First-principles data

* tetragonal MnCuYGe2 (I-4m2), +1.5% uniaxial strain along [110], other dimensions held: HISS net magnetization 0.82 Bohr magnetons per atom
* hexagonal PbMnSc (P6_3/mmc): DFT (LDA) net magnetization 0.83 Bohr magnetons per atom
* tetragonal NiCrBaAs2 (I-4m2), +3.6% biaxial strain in the (100) plane, other dimensions held: DFT (r2SCAN) (remark: doubtful) net magnetization 0.40 Bohr magnetons per atom
* orthorhombic Co3Cr2VTa6 (Immm): r2SCAN+rVV10 (remark: doubtful) net magnetization 0.20 Bohr magnetons per atom
* tetragonal Co2ZrP2 (I4/mmm): HSE12 net magnetization 0.34 Bohr magnetons per atom
* monoclinic FeRbS2 (C2/c): DFT (PBEsol) net magnetization 0.00 Bohr magnetons per atom
* cubic MgMn4Nb (F-43m): WC net magnetization 1.27 Bohr magnetons per atom
* cubic In2Ti6ON (Fm-3m): TASK net magnetization 0.74 Bohr magnetons per atom
* MnCdCl2 (C2/m): DFT (r2SCAN) net magnetization 0.00 Bohr magnetons per atom
* CoCu5 (P4/mmm), +0.75% uniaxial strain along [001]: optB88-vdW net magnetization 0.26 Bohr magnetons per atom
* cubic PdFe4Hf (F-43m), +6.75% shear strain between [110] and [001]: PBEsol+SOC net magnetization 1.41 Bohr magnetons per atom
* tetragonal Nd2PSb (P4/mmm), on the lattice of La2PSb: DFT (PBEsol) net magnetization 1.52 Bohr magnetons per atom
* trigonal VSnSe2Te2 (P3m1): DFT (PBEsol) net magnetization 0.15 Bohr magnetons per atom
* tetragonal AgCo2MnN (P4/mmm): PBEsol+SOC net magnetization 1.18 Bohr magnetons per atom
* tetragonal Pt3Fe (P4/mmm): DFT (r2SCAN) net magnetization 0.00 Bohr magnetons per atom [experiment: Pt3Fe (disordered, Fm-3m): saturation moment per atom 1 μB (disordered by plastic deformation, 24.9 at.% Fe)]
* RuFeO3 (Amm2): PBEsol+SOC (remark: not the ground state) net magnetization 0.66 Bohr magnetons per atom
* cubic PdMn3C (Pm-3m): AM05+SOC (remark: not the ground state) net magnetization 1.79 Bohr magnetons per atom
* tetragonal AlFeLa2O6 (I4/m), +3% biaxial strain in the (001) plane: HLE17 (remark: not the ground state) net magnetization 0.10 Bohr magnetons per atom
* rhombohedral Ge2MnSe4 (R-3m), at 3 GPa: hybrid DFT (HSE06) net magnetization 0.55 Bohr magnetons per atom
* cubic FeCo2Si (Fm-3m), +0.75% biaxial strain in the (001) plane: r2SCAN+SOC net magnetization 1.50 Bohr magnetons per atom [experiment: unstrained FeCo2Si (L2_1 Heusler, Fm-3m): saturation moment per atom 1.492 μB (5 K, SQUID magnetometry)]
* tetragonal Co2Sc3Mg (P4/mmm): optB88-vdW net magnetization 0.14 Bohr magnetons per atom
* tetragonal Bi2TmO4Br (P4/mmm): PBEsol+U (remark: doubtful: the run may have ended in a false, metastable or unconverged electronic or spin state) net magnetization 0.25 Bohr magnetons per atom
* rhombohedral RhZnF6 (R-3), +2.4% biaxial strain in the (0001) plane: OFR2 net magnetization 0.12 Bohr magnetons per atom
* B2 FeCo, -3% biaxial strain in the (111) plane, other dimensions held: DFT (PBEsol) net magnetization 2.20 Bohr magnetons per atom [experiment: unstrained FeCo (Pm-3m): saturation moment per atom 2.4 μB (nearly complete atomic order)]